Li2NbF6 (P-31m): theory against experiment

### Volume
| source | value | notes |
|---|---|---|
| PET-OMAD-S (machine-learned potential) | 10.77 Å³/atom | calculated |
| r2SCAN | 10.75 Å³/atom | calculated |
| HSE06 | 10.93 Å³/atom | calculated |
| SevenNet-0 (machine-learned potential) | 11.44 Å³/atom | calculated |
| PET-MAD-S 1.6 (machine-learned potential) | 10.64 Å³/atom | calculated |
| PBE | 11.45 Å³/atom | calculated |
| SCAN+rVV10 | 10.36 Å³/atom | calculated |
| PBEsol | 10.8 Å³/atom | calculated |
| WC | 10.97 Å³/atom | calculated |
| r2SCAN+D3(BJ) | 10.53 Å³/atom | calculated |
| lab | 10.95 Å³/atom | diffraction |

### Lattice constant a
| source | value | notes |
|---|---|---|
| r2SCAN | 4.913 Å | calculated |
| lab | 4.963 Å | Li2ZrF6 type, powder, X-ray diffraction |

### Lattice constant c
| source | value | notes |
|---|---|---|
| r2SCAN | 4.602 Å | calculated |
| lab | 4.617 Å | diffraction |